Ni (Fm-3m) (-1.5% biaxial strain in the (111) plane) was studied in PBE, where its average DOS within approximately ±0.2 eV of the Fermi level equals 1.545 states/eV per atom, its mean Fermi velocity ⟨vF⟩ equals 2.981 10⁵ m/s, its spin polarization P close to the Fermi level equals -78.56 %, its highest spin moment of any atom equals 0.659 μB, its strain energy per atom equals 6.401 meV atom⁻¹ and its mean in-plane normal stress in the tension-positive convention equals -6.734 GPa. When unstrained Ni (fcc, Fm-3m) is measured, the ordered moment is 0.6 μB (for Ni, 0 K, neutron diffraction).
TiTaNbC3 (I4mm) was studied in SevenNet-l3i5 (machine-learned potential), where its elastic tensor component C44 equals 134.3 GPa, its Poisson's ratio (Voigt–Reuss–Hill average) equals 0.251, its aggregate compressional wave velocity VP equals 7.591 km/s, its shear sound speed (polycrystalline) equals 4.379 km/s and its elastic-constant Debye temperature TD equals 650.5 K.
Within PET-OMAD-S+D3(BJ) (machine-learned potential), InGaAl2N4 (Cm) (-1.6% biaxial strain in the (001) plane) is found to have a strain energy per atom of 5.947 meV atom⁻¹ and a mean in-plane normal stress in the tension-positive convention of -5.190 GPa.
rhombohedral VNb2HfC4 (No. 160) ((0001) biaxial strain, ε∥ = +1%, ε⊥ = 0) was studied in MACE-MPA-0 (machine-learned potential), where its strain energy per atom equals 4.675 meV atom⁻¹ and its mean in-plane normal stress in the tension-positive convention equals 6.599 GPa.
Within PBE, Mg3ScAg4 (Im-3m) is found to have an average DOS within approximately ±0.4 eV of the Fermi level of 0.596 states/eV per atom.
rhombohedral SnHgSeTe (No. 160) was studied in SevenNet-l3i5 (machine-learned potential), where its Voigt–Reuss–Hill shear modulus equals 8.38 GPa, its VRH Young's modulus equals 23.68 GPa, its elastic tensor component C11 equals 63.07 GPa, its elastic tensor component C12 equals 38.13 GPa, its elastic tensor component C13 equals 35.97 GPa and its elastic tensor component C33 equals 62.42 GPa.
L21 Co2MnGe was studied in PBE, where its average DOS within approximately ±0.2 eV of the Fermi level equals 0.328 states/eV per atom, its mean Fermi velocity ⟨vF⟩ equals 5.036 10⁵ m/s, its spin polarization P close to the Fermi level equals 95.82 % and its highest spin moment of any atom equals 3.043 μB. In experiments on it, the ordered moment is 3.25 μB (for Mn, XMCD).
Within PBE, monoclinic NbTaAsP (No. 7) (+0.8% (010) biaxial strain) is found to have a lattice constant a of 4.854 Å, a b-axis length of 4.808 Å, a unit cell dimension c of 6.315 Å, a crystallographic density Dx of 9.271 g/cm3, an average distance from each atom to its closest neighbor of 2.574 Å and a minimum first-shell distance around Ta of 2.580 Å.
Within PBEsol, orthorhombic ScIn2N3 (No. 36) (remark: doubtful) is found to have a hole conductivity effective mass (directional harmonic mean) of 3.617 m_0.
Co4Cu (Cm) (-3% uniaxial strain along [100]) was studied in PBEsol, where its average DOS within approximately ±0.2 eV of the Fermi level equals 0.968 states/eV per atom, its spin polarization P close to the Fermi level equals -64.77 %, its highest spin moment of any atom equals 1.547 μB and its longitudinal stress in uniaxial tension (+) or compression (−) equals -8.032 GPa.
orthorhombic Sn2GeSiO8 (No. 35) (+2% (001) biaxial strain) was studied in WC, where its calculated direct band gap equals 0.938 eV.
Within PBEsol, hexagonal MoFe2 (No. 194) (+1% (10-10) biaxial strain) (remark: doubtful) is found to have a net magnetic moment μ of 0.41 Bohr magnetons per atom.
monoclinic Mo2VLa (No. 10) (same cell size and shape as HfVMo2) was studied in PET-OMat-S (machine-learned potential), where its lowest zone-center optical phonon frequency (negative if imaginary) equals 101.5 cm⁻¹.
Within PBE0, PbTiI6 (R3) is found to have a calculated direct band gap of 2.349 eV.
A sheet of MoS2 (+3% biaxial strain in its plane) was studied in REBO (force field), where its lowest zone-center optical phonon frequency (negative if imaginary) equals 279.5 cm⁻¹.
Within SevenNet-l3i5 (machine-learned potential), rock-salt YAs (Fm-3m) (on the lattice of YP) is found to have a Voigt–Reuss–Hill shear modulus of 51.56 GPa, a VRH Young's modulus of 133.3 GPa, an elastic tensor component C11 of 225.4 GPa, an elastic tensor component C12 of 47.89 GPa and an elastic tensor component C44 of 35.26 GPa.
Within PBE, Zn2LaSbO6 (R-3) is found to have a hole conductivity effective mass (directional harmonic mean) of 1.649 m_0.
Within GFN1-xTB (tight binding), SnSi3C2Ge2 (Pm) (+1.6% biaxial strain in the (010) plane) is found to have an atomic volume of 17.4 Å3/atom.
Within PBEsol, trigonal MoTaHfC3 (No. 164) is found to have an average DOS within approximately ±0.4 eV of the Fermi level of 0.348 states/eV per atom.
Within PBEsol, tetragonal AsGa2AlN4 (No. 115) (at 3 GPa) is found to have a relative change in volume ΔV/V0 of -1.849 %.
cubic ScLiAg2Cl6 (No. 225) (at 3 GPa) was studied in r2SCAN, where its hole conductivity effective mass (directional harmonic mean) equals 1.241 m_0.
Within GFN1-xTB (tight binding), cubic SnSi7 (No. 215) is found to have an atomic volume of 23.0 Å3/atom.
Within PBE+D3, orthorhombic Au2Cs2Br5F (No. 42) is found to have an atomic volume of 33.2 Å3/atom.
Within SevenNet-l3i5 (machine-learned potential), rhombohedral Sn2Cu3Ni3 (No. 166) (remark: without LO-TO splitting) is found to have a highest Γ-point phonon frequency of 226 cm⁻¹.